First-principles data

When Bi4PO4Br [C2/m] is calculated with PBE, the conduction-band effective mass is 0.18 m_e. When HfO4Si [Fmmm] (uniaxial strain ∥ [010]: -2.4%) is calculated with r²SCAN, the mean atomic volume is 23 Å³ per atom. As measured, unstrained HfO4Si (I41/amd) has a volume of 10.73 Å³/atom (diffraction). When Pb3Si3N8 [P-6] is calculated with PET-OMAD-S (machine-learned potential), the C44 is 49.02 GPa, the polycrystalline Poisson's ratio ν (Hill average) is 0.267, the polycrystalline longitudinal elastic wave velocity v_l is 5.253 km s⁻¹, the transverse sound velocity v_t of the polycrystalline aggregate is 2.962 km s⁻¹ and the Debye temperature Θ_D from the average sound velocity is 410.7 K. When cubic perovskite YAlO3 [Pm-3m] is calculated with PBE, the calculated lowest direct band-gap energy E_dir is 3.481 eV. We ran HSE06 on an isolated sheet of ordered W0.5Mo0.5Te2 and found that its ionisation energy is 5.1 eV. We ran HSE06@PBE on ordered Ge0.5Si0.5O2 [C2] and found that its calculated energy band gap is 6.1 eV. We ran SevenNet-l3i5 (machine-learned potential) on AlC2Ta3 MAX phase (uniaxial strain ∥ [0001]: -0.75%) and found that its E_strain is 0.433 meV per atom and its uniaxial stress (tension positive) is -1.380 GPa. We ran PBE+D3(BJ) on ordered InSe0.5S0.5 [P-3m1] (under biaxial strain of -4.5% in the (0001) plane, other dimensions fixed) and found that its average nearest-neighbor distance is 2.554 angstrom, its minimum first-shell distance around Se is 2.603 angstrom and its d_max from Se to its first coordination shell is 2.603 angstrom. We ran PW91 on Cd5S2Se8Zn5 [Cm] (remark: doubtful: it includes the strain energy of another functional's geometry) and found that its formation energy is -0.7 eV atom⁻¹. We ran PBEsol on B2CLuNi2 [I4/mmm] and found that its density of electronic states g(E) within roughly 0.2 eV on either side of the Fermi level is 0.475 states/eV per atom, its Drude plasma energy ħω_p averaged over directions is 4.683 eV, its ab-plane unscreened plasma frequency is 4.787 eV, its Drude ħω_p (c-axis component) is 4.465 eV, its orientation-averaged ρλ product is 9.690 10⁻¹⁶ Ω m² and its in-plane ρλ product is 9.424 10⁻¹⁶ Ω m². In experiments on B2CLuNi2 (I4/mmm), the plasma energy is 4 eV (single crystal) and the plasma energy is 3.3 eV (in the basal plane, at room temperature, by infrared reflectance, on a single crystal). When Co3Fe3Mn2 [Pmm2] is calculated with LDA, the density of electronic states g(E) within roughly 0.2 eV on either side of the Fermi level is 1.320 states/eV per atom, the electron spin polarization in an energy window around E_F is 11.77 % and the highest spin magnetic moment among all atomic sites is 0.887 Bohr magnetons. We ran PBEsol on InNbO2S2 [P21] (-0.8% biaxial strain in the (001) plane) and found that its d_max from S to its first coordination shell is 3.160 angstrom and its out-of-plane strain ε_⊥ for the (001) orientation is 0.430 %. When MoRu3 [P-6m2] (uniaxial strain ∥ [11-20]: +1.5%) is calculated with PBE, the mean atomic volume is 14 Å³ per atom. We ran PET-MAD-S 1.6 (machine-learned potential) on wurtzite InSb [P63mc] and found that its shear modulus (VRH average) is 20.39 GPa, its Young's modulus E in the Hill approximation is 52.93 GPa, its C11 is 73.56 GPa, its C12 is 32.64 GPa, its C13 is 23.67 GPa and its C33 is 86.34 GPa. Measurements on InSb (zincblende, F-43m) find a shear modulus of 24.2 GPa (isotropic polycrystal average) and a Young's modulus of 61.9 GPa (isotropic polycrystal average). When InCu7O4 [C2/m] (-1% uniaxial strain along [001]) is calculated with LDA, the hole effective mass (harmonic mean over directions) is 1.409 m_e. We ran HSE06@PBE on ZrO2 [P42/nmc] (+2.4% biaxial strain in the (001) plane) and found that its calculated energy band gap is 5.6 eV. In the lab, unstrained ZrO2 (tetragonal, P42/nmc) shows a band gap of 5.8 eV. When Nd2Cr2RuGe5 [Ibam] is calculated with PBE, the formation energy is -0.4 eV atom⁻¹. When C4Nb3Ti3 [P-3m1] (pressure: 2.5 GPa) is calculated with PBEsol, the mean atomic volume is 12 Å³ per atom. We ran PBE on Pb9Si3Sn4 [P3m1] (remark: doubtful: it includes the strain energy of another functional's geometry) and found that its formation energy is 0.3 eV atom⁻¹. When Hf3ZrCN3 [R3m] is calculated with LDA, the density of electronic states g(E) within roughly 0.2 eV on either side of the Fermi level is 0.275 states/eV per atom. We ran PET-OMat-S (machine-learned potential) on La2FeNiGa4 [Amm2] and found that its shear modulus (VRH average) is 37.71 GPa and its Young's modulus E in the Hill approximation is 96.73 GPa. We ran GLLB-SC on a sheet of BiSbSe3 and found that its conduction-band effective mass is 0.14 m_e. When Rb2KFeF6 [Fm-3m] is calculated with r²SCAN, the highest spin magnetic moment among all atomic sites is 4.290 Bohr magnetons. When CaHgPbSe3 [P-6] is calculated with PBE (remark: doubtful: the gap is so narrow that the bands may be inverted), the hole effective mass (harmonic mean over directions) is 0.459 m_e. When AgSbTe2 [R-3m] is calculated with SCAN (remark: doubtful: it includes the strain energy of another functional's geometry), the formation energy is -0.1 eV atom⁻¹. When AgSbTe2 (Fm-3m) is measured, the formation enthalpy is -0.115 eV/atom (298 K, EMF). We ran PBE+U on B2Ba2MnO6 [R-3m] and found that its net spin moment is 0.0 μB/atom. We ran PBEsol on ordered HgS0.5Te0.5 [P-4m2] (-1% isotropic strain within the (001) plane) and found that its E_strain is 0.786 meV per atom and its mean in-plane normal stress in the tension-positive convention is -0.426 GPa. When tetragonal PbTiO3 [P4mm] is calculated with PBE, the mean atomic volume is 14 Å³ per atom. Experiment gives it a volume of 12.68 Å³/atom (298 K, diffraction). When SrGa2 [P6/mmm] (-1.5% uniaxial strain along [1-100]) is calculated with optB88-vdW (remark: without LO-TO splitting), the highest phonon wavenumber at q = 0 (without LO–TO splitting) is 244 cm-1. We ran PBE+D3(BJ) on 2H-AlN (+1.6% isotropic strain within the (10-10) plane) (remark: without LO-TO splitting) and found that its highest phonon wavenumber at q = 0 (without LO–TO splitting) is 705 cm-1. In the lab, AlN (F-43m) shows a highest zone-centre phonon of 646 cm⁻¹ (film, infrared spectroscopic ellipsometry). We ran PBE+D3(BJ) on AlClO [Pmmn] and found that its mean atomic volume is 15 Å³ per atom. In experiments on it, the volume is 16.71 Å³/atom (diffraction). When CuGaCl4 [Cmmm] is calculated with PBE+D3(BJ), the formation energy is -0.9 eV atom⁻¹.